Task: estimate the DFT (r2SCAN) result for the Rh2ZrSi (111) surface (Pnma).
Answer: surface energy 2.12 J/m^2

Q: What does DD-r2SCANH with spin-orbit coupling give for LaBiF6 (Amm2)?
A: The calculated VBM–CBM gap is 7.34 eV.

Q: What does DFT (r2SCAN) give for the Cu2GeTeS2 (010) surface (Imm2)?
A: The surface energy is 0.40 J/m^2.

Q: What does AMSET without the carriers' screening of phonons (r2SCAN's bands fitted to HSE06's, without spin-orbit coupling) give for HgBeSe2 (I-42d) (temperature: 600, bands: hse06, carriers: holes, doping: 19)?
A: The thermoelectric power from AMSET for 10¹⁹ holes/cm³ at 600 K is 459 uV/K, the (S²σ)_max for hole doping (AMSET, T = 600 K) is 12.2 μW/(cm K²), the (S²σ)_max for hole doping along the highest-PF axis (AMSET, T = 600 K) is 12.6 μW/(cm K²), the ratio of the maximum p-type power factor along the best axis to the worst-axis power factor at the same carrier concentration (AMSET, 600 K) is 1.1 and the ZT_max (p-type, T = 600 K, κ_ph assumed) is 0.48.

Q: What does r2SCAN, static, by perturbation theory give for SrCaLaBiO6 (P21)?
A: The static powder d_eff is 0.73 pm/V and the maximum static SHG coefficient for parallel polarizations is 1.05 pm/V.

Q: What does r2SCAN, with independent particles give for YGe2 (Cmcm)?
A: The film extinction coefficient at 193 nm is 2.35, the 193 nm refractive index (RI) of the film is 1.30 and the film thickness required to reach an optical density of 3 at 193 nm is 47 nm.

Task: estimate the hybrid DFT (HSE06) result for Cd2HfO4 (C2/m) (temperature: 300).
Answer: κ_L along c at 300 K (HSE06, phonon BTE) 7.43 W m-1 K-1

Task: estimate the DFT (r2SCAN) result for cotunnite-type TiO2 (Pnma).
Answer: max. principal κ_L (300 K, BTE, r2SCAN) 6.70 W m-1 K-1

Q: What does Boltzmann equation in r2SCAN give for Ga6As (R-3m) (temperature: 300)?
A: The mean fractional phonon linewidth at T = 300 K from r²SCAN Boltzmann transport calculations is 3.34 % and the Wigner coherence term as a fraction of the total lattice thermal conductivity at 300 K (r2SCAN, Boltzmann transport) is 5.81 %.

Task: estimate the DFT (r2SCAN) result for Sc4TiN4 (I4/m).
Answer: λ × mean-squared phonon energy from r2SCAN (SOC correction included, if any) 574 meV² and electron-phonon-coupling-weighted log-average phonon energy 41.0 meV

Task: estimate the Boltzmann equation in r2SCAN result for Rb2Mn3Te4 (Ibam).
Answer: Wigner coherence term as a fraction of the total lattice thermal conductivity at 300 K (r2SCAN, Boltzmann transport) 13.78 % and mean fractional phonon linewidth at T = 300 K from r²SCAN Boltzmann transport calculations 2.38 %

Q: What does DFT (r2SCAN) give for the La3CS2 (10-1) surface (C2/m)?
A: The workfunction is 2.21 eV.

Task: estimate the Boltzmann equation in PET-OMat, on a structure that the potential relaxed and DFT didn't result for AcN (P63mc) (temperature: 300).
Answer: directionally averaged lattice contribution to the thermal conductivity at 300 K (MLFF + BTE) 27.18 W m-1 K-1, maximum directional lattice thermal conductivity κ_lat at T = 300 K (BTE with MLIP force constants) 31.69 W m-1 K-1, lowest directional lattice thermal conductivity at 300 K from the Boltzmann transport equation with a machine-learning interatomic potential 24.93 W m-1 K-1, highest-to-lowest directional ratio of lattice thermal conductivity κ_l at 300 K obtained by solving the BTE with a machine learning potential (MLP) 1.27, average lattice thermal conductivity without isotope scattering at 300 K from the Boltzmann transport equation with a machine-learned interatomic potential 27.21 W m-1 K-1 and mean frequency-normalised phonon linewidth at 300 K from MLIP-based Boltzmann transport 0.75 %

Task: estimate the r2SCAN+D4 result for Zr5Ge2Te4 (R-3m).
Answer: bulk modulus B 55 GPa

Q: What does r2SCAN+rVV10 give for Mn4H7 (P-43m)?
A: The maximum on-site magnetic moment is 2.80 Bohr magnetons, the μ_0M_s is 2.04 T, the absolute value of the spin polarization at E_F is 60 % and the ferromagnetic stabilization energy relative to the lowest competing magnetic order is 167 meV per magnetic atom.

Q: What does r2SCAN+rVV10 give for MgZn3Te4 (P-43m)?
A: The calculated minimum direct energy gap is 1.91 eV.
Measurements on MgZn3Te4 (alloy, F-43m) find a band gap of 2.4 eV (UV-vis-NIR transmittance).

Task: estimate the r2SCAN+rVV10 result for CaV3O5 (Cmcm).
Answer: crystallographic density D_x 4.87 g/cm3, decomposition energy (negative if stable) 6 meV atom⁻¹ and cohesion energy 6.26 eV/atom

Task: estimate the DFT (r2SCAN) result for SrCa4O5 (R-3m) (carriers: electrons, per-atom: 0.1).
Answer: r2SCAN superconducting transition temperature at a doping of 0.1 electrons per atom 0.0 K, anisotropic T_c at a doping of 0.1 electrons per atom (r2SCAN) 0.0 K, electron-phonon coupling strength calculated with r2SCAN for 0.1 added electrons per atom 0.26 and Allen-Dynes logarithmic average frequency ω_ln for n-type doping of 0.1 carriers per atom, calculated with r2SCAN 32.6 meV

Task: estimate the DFT (r2SCAN) result for TaNiP2 (Pnma).
Answer: average volume per atom 13.6 Å3/atom

Task: estimate the rev-vdW-DF2 result for K3BAs2 (C2/c).
Answer: calculated VBM–CBM gap 1.33 eV

Q: What does r2SCAN+rVV10 give for ScTi2N (Cmmm)?
A: The crystallographic density D_x is 4.28 g/cm3, the decomposition energy (negative if stable) is 80 meV atom⁻¹, the cohesion energy is 5.77 eV/atom and the density of states at the Fermi energy is 0.87 per eV per atom.

Q: What does DFT (r2SCAN) give for Fe3Ni13 (P-6m2)?
A: The maximum on-site magnetic moment is 3.15 Bohr magnetons, the μ_0M_s is 1.25 T, the absolute value of the spin polarization at E_F is 63 % and the ferromagnetic stabilization energy relative to the lowest competing magnetic order is 43 meV per magnetic atom.

Q: What does r2SCAN+rVV10 give for NaSrZn2GaSi (Fmmm)?
A: The ΔE_f is -0.19 eV/atom.

Task: estimate the r2SCANh, of the electrons alone, at long wavelengths result for Zn3TeS2 (Cc).
Answer: birefringence δ 0.014 and RI 2.451

Q: What does r2SCAN+rVV10 give for Ca4Te3S (R3m)?
A: The max. principal κ_L (300 K, BTE, r2SCAN) is 1.74 W m-1 K-1.

Task: estimate the r2SCAN with independent particles and HSE06's gap result for Hg2Nb2O7 (Fd-3m) (gap: HSE06, wavelength: 589, thickness: 500).
Answer: spread of the absorption onset energy E_onset between polarisations 0.00 eV, linear absorption coefficient at a wavelength of 589 nm 0.00 per μm, maximum theoretical power conversion efficiency (PCE) of a solar absorber layer 500 nm thick 6.3 % and IPA optical dielectric constant 5.90

Task: estimate the derived from AMSET without the carriers' screening of phonons (r2SCAN's bands fitted to HSE06's, with spin-orbit coupling), and from the phonons' Boltzmann equation (r2SCAN) result for chalcopyrite CuBSe2 (I-42d).
Answer: ZT_max (n-type, T = 600 K, κ_ph scaled from 300 K) 0.349

Task: estimate the DFT (r2SCAN) result for Li2Pd2Ge (Immm) (no spin).
Answer: ΔE_f -0.41 eV/atom

Q: What does r2SCAN+U give for LaCu2O4 (C2/c)?
A: The modulus of rigidity (G) is 52 GPa and the Young's modulus E is 141 GPa.

Task: estimate the DFT (r2SCAN) result for BeGeAs2 (I-42d).
Answer: max. principal κ_L (300 K, BTE, r2SCAN) 46.39 W m-1 K-1

Task: estimate the AMSET without the carriers' screening of phonons (r2SCAN's bands fitted to HSE06's, with spin-orbit coupling) result for InTeS (P21) (temperature: 900, bands: hse06, carriers: electrons, doping: 19).
Answer: Seebeck coefficient calculated with AMSET at 900 K and an electron concentration of 10¹⁹ cm⁻³ -425 uV/K, n-type PF_max at 900 K calculated with AMSET 6.2 μW/(cm K²), AMSET-calculated best-axis power factor (PF) at 900 K, maximized over electron concentration 8.0 μW/(cm K²), best-to-worst-axis S²σ ratio at 900 K from AMSET, at the electron concentration that maximizes the best-axis S²σ 1.6 and maximum n-type thermoelectric figure of merit at 900 K for an assumed κ_L 0.44

Q: What does hybrid DFT (HSE06) give for CuGeAsS (Pmn21)?
A: The ΔE_f is -0.28 eV/atom.